VCrB7C [Pm, no. 6], +2.25% (001) biaxial strain; AM05; V/N 7.5 A^3/atom
ordered CsSnBr1.5I1.5 [Cmmm, no. 65], -1.5% strain applied along the [100] axis; PBEsol; V/N 41.9 A^3/atom
ordered SrZr0.5Ti0.5O3 [Amm2, no. 38], pressurized to 4 GPa; LDA+U (remark: doubtful); electron effective mass 2.09 m₀
InAlO3 [R3m, no. 160], -3% (11-20) biaxial strain, out-of-plane dimension fixed; HSE06@PBE; calculated direct band gap 4.623 eV
ordered Sn0.25Ge0.75 [P3m1, no. 156], +4.5% [1-100]/[0001] shear strain; PBEsol+SOC; electronic DOS in a window of about ±0.2 eV centered on the Fermi energy 0.103 states/eV per atom
hcp ruthenium metal; PBE; electronic DOS in a window of about ±0.2 eV centered on the Fermi energy 0.810 states/eV per atom; avg. Fermi velocity v_F 6.705 10⁵ m/s
spinel ZnCr2S4 [Fd-3m]; PBE; magnetic moment 0.86 Bohr magnetons per atom; vs experiment: saturation moment per atom 0.8571 μB (single crystal, in a saturating field, 1.5 K, pulsed-field magnetisation)
FeSn2 (iron distannide) [P4/mmm, no. 123]; PBEsol; electronic DOS in a window of about ±0.2 eV centered on the Fermi energy 0.770 states/eV per atom; avg. Fermi velocity v_F 2.685 10⁵ m/s; spin polarization near the Fermi level -50.07 %; maximum atom-resolved spin moment 1.727 Bohr magnetons; vs experiment: FeSn2 (tetragonal, I4/mcm): ordered moment 1.6 μB (for Fe, neutron diffraction)
Mg5Zn3O8 [R3m]; rigid-ion Morse (force field); V/N 9.3 A^3/atom
B1 sodium hydride; r2SCAN; direction-averaged optical dielectric constant 2.877; long-wavelength refractive index n_∞ averaged over polarisation directions 1.696; birefringence (n_e − n_o) 0.000; vs experiment: refractive index 1.47 (at 589 nm, 298 K)
ordered Hf0.5Ti0.5SeTe [P3m1, no. 156], -0.5% (0001) biaxial strain; PBE+D3(BJ) (remark: doubtful); electronic DOS in a window of about ±0.2 eV centered on the Fermi energy 0.348 states/eV per atom
Sb2S3 (antimony sulfide), nanosheet, biaxial strain ε_∥ = +2%; PW91; calculated band gap 1.24 eV